Computed values

crystal, space group, case, theory, remark, electron work function [eV], experimental value
ordered Zr0.25Ti0.75N, C2/m, "(010)-oriented surface, 4.6 Å thin film", DFT (LDA), -, 3.57, -
W2MoSi6, Fmmm, "(001)-oriented surface, 13.6 Å thin film", DFT (PBE), -, 4.29, -
PdSi, P213, "(001) surface, 7.3 Å film", DFT (PBE), -, 4.54, -
Si2CGe, P3m1, "(11-20)-oriented surface, 5.2 Å thin film", DFT (PBE), -, 4.93, -
Rh, Fm-3m, "(111) surface, 10.9 Å film", DFT (LDA), -, 5.56, "work function 5.46 eV (single crystal, (111) face, recommended value from a review of measurements)"
orthorhombic MnP, Pnma, "(001) surface, 8.8 Å film", DFT (r2SCAN), doubtful, 5.09, -
W3SiGe5, Fmm2, "(010) surface, 14.1 Å film", DFT (r2SCAN), -, 4.37, -
rocksalt HfN, -, "(001)-oriented surface, 13.5 Å thin film", DFT (PBEsol), -, 2.31, HfN (Fm-3m): work function 3.7 eV
NaCl-type HfC, -, "(001)-oriented surface, 6.9 Å thin film", vdW-DF2, -, 3.86, HfC (Fm-3m): work function 3.47 eV (298 K)
Ag3Zn, Pm-3m, "(111) surface, 4.6 Å film", DFT (PBE), -, 4.36, -
MnP-type IrSi, -, "(001)-oriented surface, 9.4 Å thin film", DFT (PBEsol), -, 4.81, IrSi (Pnma): work function 5.08 eV (photoemission in UHV)
4H-Ag, P63/mmc, "(0001) surface, 11.7 Å film", DFT (PBEsol), -, 4.60, Ag (Fm-3m): work function 4.26 eV (pure bulk)
ordered Hf0.5Zr0.5, P-6m2, "(11-20)-oriented surface, 9.5 Å thin film", DFT (PBEsol), -, 3.20, -
NiAg2Al5, Pmm2, "(110)-oriented surface, 7.0 Å thin film", DFT (PBEsol), -, 4.35, -
WGeSi, I4mm, "(110)-oriented surface, 4.6 Å thin film", DFT (PBE), -, 4.49, -
LiZn, -, "film with its surfaces parallel to the (111) planes, with a thickness of about 14 Å", DFT (PBEsol), -, 2.98, -
ZrNb2, Fmmm, "(010) surface, 19.7 Å film", PW91, -, 4.31, -
L12 TiPd3, Pm-3m, "(111) surface, 4.5 Å film", DFT (PBEsol), -, 5.07, -
TiMoC, P3m1, "(11-20)-oriented surface, 4.5 Å thin film", DFT (PBEsol), -, 3.60, -
HfZrC, Pmn2_1, "(100)-oriented surface, 10.0 Å thin film", DFT (LDA), -, 3.36, -
CrB, Cmcm, "(001) surface, 4.3 Å film", DFT (PBEsol), -, 4.75, CrB (Cmcm): work function 3.03 eV (298 K)
MnBiInTe4, R3m, "two-dimensional crystal, 2-layer stack", PBE+D3(BJ), doubtful, 4.93, -
ZrTiSi2, P21/m, "(010) surface, 3.7 Å film", DFT (PBE), -, 4.17, -
HfTa2C3, I4/mmm, "(001)-oriented surface, 6.7 Å thin film", rev-vdW-DF2, -, 3.76, -
Ag2PdO2, Immm, "(010)-oriented surface, 4.6 Å thin film", DFT (PBEsol), -, 4.96, -
ScSb, -, "film with its surfaces parallel to the (001) planes, with a thickness of about 12 Å", PW91, -, 4.34, -
B2 RuAl, Pm-3m, "(110)-oriented surface, 6.3 Å thin film", DFT (PBE), -, 4.85, -
In3AsP2, P4mm, "(110) surface, 5.6 Å film", DFT (PBE), -, 4.69, -
NbWS2Se2, -, "arsenic atom occupying a selenium lattice site (As_Se) (next to 2 Nb and 1 W) in a sheet, +1.6% in-plane biaxial strain, 8.33% As doping", DFT (PBE), doubtful, 5.41, -
NiW, -, "(110) film, about 9 Å thick, with Ru for the outermost W", DFT (PBE), -, 4.67, -
cuprostibite (Cu2Sb), -, "(001)-oriented surface, 18.4 Å thin film", PBEsol+D3(BJ), -, 4.49, -
Hf4PtCd, C2/m, "(100)-oriented surface, 11.3 Å thin film", DFT (PBEsol), -, 4.25, -